Simulation summary

Formula  Symmetry  System  measured  Theory  Remark  Result
TiVS4  P-3m1  -  -  rVV10  -  V/N 18.7 Å^3/atom
ordered Ge0.6Sn0.4S0.6Te0.4  Cm  -  -  PET-OMAD-S (machine-learned potential)  -  lowest optical-branch frequency at the BZ center (negative for an imaginary mode) 40.28 cm-1
Sc5Ag4Cd  P4/mmm  -  -  DFT (PBEsol)  -  E_f -0.30 eV atom⁻¹
rhombohedral LaAlO3  -  -  band gap = 5.6 eV (perovskite)  HSE06 hybrid DFT  -  computed E_g 5.50 eV
NaBiCl6  R-3m  -  -  BEEF-vdW  -  V/N 35.5 Å^3/atom
Ti4VGe3  I4/mcm  +1.2% strain applied along the [110] axis  -  r2SCAN meta-GGA  -  average transverse strain -0.241 %
MgPbSn2Te4  Imma  Imma ordering, 46% unlike pairs  -  PET-OMAD-S (machine-learned potential)  -  E_f -0.42 eV atom⁻¹
RbRuTe2  C2/c  under 1.5 GPa pressure  -  r2SCAN meta-GGA  -  V/N 31.6 Å^3/atom
rock-salt CaO  Fm-3m  -3.6% biaxial strain in the (110) plane  unstrained CaO (phase not stated): electron mass = 0.5 m_e (700 K, Hall mobility)  HSE06 hybrid DFT  -  effective mass of electrons 0.53 m₀
HfZrLiCuSn4  Pmm2  -  -  PET-OMat-S (machine-learned potential)  -  E_f -0.31 eV atom⁻¹
Au3In3S3Te2Se  Cm  -  -  r2SCAN meta-GGA  -  computed E_g 0.00 eV
pre-perovskite PbTiO3  I4/m  -1.2% strain applied along the [001] axis  unstrained PbTiO3 (P4mm): density = 7.78 g/cm³ (ceramic); unstrained PbTiO3 (I4/m): a = 12.385, c = 3.82 Å (293 K, diffraction)  r2SCAN meta-GGA  -  a 12.54 Å; unit-cell edge length c 3.744 Å; mass density 6.839 g/cm^3; mean nearest-neighbour distance 1.917 Å; minimum first-shell distance around Pb 2.239 Å; longest Pb–neighbour distance in the first coordination sphere 2.585 Å
Sr4N2FI  R-3m  -  -  DFT-LDA  -  computed E_g 1.40 eV
γ′-Ni3Al  -  -  bulk modulus = 170 GPa  EAM (force field)  -  bulk elastic modulus 114 GPa
9R-BaGeO3  R-3m  -  -  DFT (PBEsol)  -  hole effective mass m_h* harmonically averaged over directions 1.733 m₀; polycrystalline shear modulus in the Voigt-Reuss-Hill approximation 69.71 GPa; aggregate Young's modulus Y (VRH) 175.9 GPa; second-order elastic constant C11 225.5 GPa; second-order elastic constant C12 76.80 GPa
ordered IrRh2Al1.5Ga1.5  Pmmm  -  -  r2SCAN+SOC  doubtful: it includes the strain energy of another functional's geometry  E_f -0.86 eV atom⁻¹
InAl4N2As3  I-4m2  -  -  DFT-LDA  -  θ_D from elastic constants 365.8 K
VMoNi4  Pmmn  -  -  PET-OMat-S (machine-learned potential)  -  E_f -0.16 eV atom⁻¹
MgCrIn4Se8  R3m  -  -  PET-OMat-S (machine-learned potential)  -  bulk elastic modulus 49 GPa
B5PAs2Sb2  I-4m2  -  -  HSE06 hybrid DFT  -  computed E_g 1.19 eV
IrCuAl2  Cmme  -  -  HSEsol  -  D(E) averaged from about 0.2 eV below to about 0.2 eV above E_F 0.048 states/eV per atom
ordered In0.5Ga0.5S0.25Se0.75  Pm  (001)-plane biaxial strain: -1.2%  -  HSE06+D3  -  a 6.595 Å; b 3.779 Å; unit-cell edge length c 8.705 Å; mass density 5.043 g/cm^3; mean nearest-neighbour distance 2.449 Å; minimum first-shell distance around S 2.358 Å
ordered CsCaAs0.25P0.25Sb0.5  Aem2  under 4.5 GPa pressure  -  DFT (PBEsol)  doubtful: two programs disagree under PBEsol  effective mass of electrons 0.42 m₀
Co4Ga3Sn  P4/mmm  -  -  PET-OMat-S (machine-learned potential)  without LO-TO splitting  maximum zone-center phonon frequency (no LO-TO splitting) 235 cm-1